Within DFT-PBEsol, orthorhombic TiNiSi₂ (100) in Pmn2₁ (3.8 Å film) is found to have a nearest-neighbor distance averaged over all atoms of 2.360 Å, a vertical distance between the film's topmost and bottommost nuclei of 2.265 Å and a shortest nearest-neighbor distance of 2.274 Å. Within MACE-MPA-0 (machine-learned potential), a neutral O vacancy (site 8 of 8) in ZrTi3O8 in Pm (24-atom cell, from the pure elements) (remark: doubtful) is found to have a ΔEf of 5.30 eV. monoclinic Ga₄PAsSb₂ (010) in Cm (6.2 Å film) was studied in HSE06@PBE, where its IP equals 5.17 eV. Within vdW-DF-cx, an In_Hg center in potarite (PdHg) (1 in 16) is found to have a density of states within about 0.4 eV of the Fermi energy of 0.315 states/eV per atom. orthorhombic MnCoPd₂ (110) in Pmmm (6.7 Å film) was studied in PET-OMat-S (machine-learned potential), where its specific surface energy equals 1.46 J/m². Within DFT-PBEsol, an Al_Si center (site 1 of 2) in tetragonal HfSnSi₂O₈ in I-4m2 (1 in 6) is found to have an energy of substitution of 2.48 eV. Within DFT-PBEsol, a B_C center (site 2 of 6) in trigonal ZrSiC₂ in P3m1 (1 in 24) (remark: doubtful: the moment doesn't fit the electron count, so bands are partly filled on this k-mesh) is found to have a total spin magnetic moment of the cell of 0.750 Bohr magnetons and a largest local spin magnetic moment μ_spin of 0.127 Bohr magnetons. hexagonal NaSrAs (10-10) in P-62m (20.2 Å film) was studied in PW91 (remark: doubtful: it includes the strain energy of another functional's geometry), where its specific surface energy equals 0.66 J/m². hexagonal indium nitride (10-10) (9.3 Å film) was studied in DFT-PBEsol, where its IP equals 5.28 eV. Within r²SCAN+rVV10, orthorhombic VWSi₄ (100) in Cmmm (11.2 Å film) is found to have a work function Φ of 4.20 eV. The (10-10) surface of InGa5P3As3 in P31m (6.0 Å film) was studied in HSE06@PBE, where its calculated Eg (direct) equals 2.099 eV. orthorhombic Ti₄CoAl₇ in Pmmm was studied in DFT-PBE (remark: not the ground state), where its formation energy per atom equals -0.41 eV atom⁻¹. Within DFT-PBE, hexagonal LiMg₂ in P6₃/mmc is found to have a volume per atom of 21.7 Å³ per atom. Within HSE06@PBE, rhombohedral BiSbSe₂Te in R3m is found to have a calculated Eg (direct) of 0.689 eV. In the lab, BiSbSe2Te (alloy, R-3m) shows a band gap of 0.26 eV (5 K, onset of infrared transmittance). Within DFT-PBEsol, a Zn_In center in tetragonal ordered InSb₀.₅As₀.₅ in P-4m2 (12.5% Zn) is found to have a calculated energy of the lowest unoccupied state relative to the highest occupied state of 0.000 eV. Within PBEsol+D3(BJ), cubic MgCdIn₄O₈ in F-43m is found to have a formation energy per atom of -1.78 eV atom⁻¹. Within r²SCAN+D3(BJ), a 2D form of delta-gallium selenide in P6₃mc (1 layer) is found to have a directionally averaged hole effective mass (harmonic mean) of 2.929 m0. Within DFT-PBE, monoclinic Hg₂As₃I in C2/c is found to have a formation energy per atom of -0.11 eV atom⁻¹. monoclinic magnesium metagermanate (001) in C2/m (17.8 Å film) was studied in HSE06@PBE, where its calculated Eg (direct) equals 4.112 eV. When bulk MgGeO3 (Pbca) is measured, the optical gap is 5.68 eV (polycrystal, 295 K, diffuse reflectance). monoclinic ordered GaAs₀.₆Sb₀.₄ (100) in C2 (14.1 Å film) was studied in DFT-PBE, where its specific surface energy equals 0.71 J/m². The (11-20) surface of Y3AlN4 in R-3m (6.7 Å film) was studied in HSEsol, where its calculated Eg (direct) equals 1.860 eV. A Caᵢ⁰ center in rock-salt calcium telluride in Fm-3m (32-atom cell, Te-rich) was studied in revPBE (remark: doubtful: it includes the strain energy of another functional's geometry), where its ΔEf equals 6.73 eV. Within DFT-PBEsol, cubic NbFeCoSi (110) in F-43m (4.1 Å film) is found to have a nearest-neighbor distance averaged over all atoms of 2.359 Å, a vertical distance between the film's topmost and bottommost nuclei of 2.218 Å and a shortest nearest-neighbor distance of 2.310 Å. Within PBE+D3, an As_Te center (next to 2 Bi and 4 Sb) in a sheet of BiSbTe₃ (16.7% As) is found to have a work function Φ of 5.10 eV. Within DFT (LDA), rhombohedral ordered Ga₀.₂Al₀.₈Sb (11-20) in R3m (6.5 Å film) (remark: doubtful: it includes the strain energy of another functional's geometry) is found to have a specific surface energy of 0.75 J/m². Within r²SCAN+rVV10, trigonal MoSi₃C₄ (11-20) in P3m1 (4.6 Å film) (remark: doubtful: it includes the strain energy of another functional's geometry) is found to have a specific surface energy of 2.71 J/m². A sheet of Mg2SnBr6 in C2/m (2 layers) was studied in PBE0@PBE, where its calculated Eg (direct) equals 4.519 eV. Within DFT (LDA), a 2D form of graphite (carbon) in P6₃/mmc (1 layer) (remark: doubtful: differences from other cells or methods may come from unequal k-meshes, smearings or other settings) is found to have a cleaving energy of 0.17 J/m². A V_Sb⁰ center in stumpflite (PtSb) (32-atom cell, Sb-rich) was studied in MACE-MPA-0 (machine-learned potential), where its ΔEf equals 1.68 eV. Within DFT (LDA), rhombohedral cadmium silicon arsenide (11-20) in R3m (6.2 Å film) is found to have a density of states within about 0.2 eV of the Fermi energy of 0.598 states/eV per atom. Within DFT (LDA), rhombohedral yttrium oxide (0001) in R-3c (10.1 Å film) is found to have an electron affinity of 1.38 eV. Experimentally, Y2O3 (Ia-3) has an electron affinity of 1.84 eV. manganese aluminum boride MAB phase (100) (7.2 Å film) was studied in DFT-PBE, where its specific surface energy equals 3.13 J/m².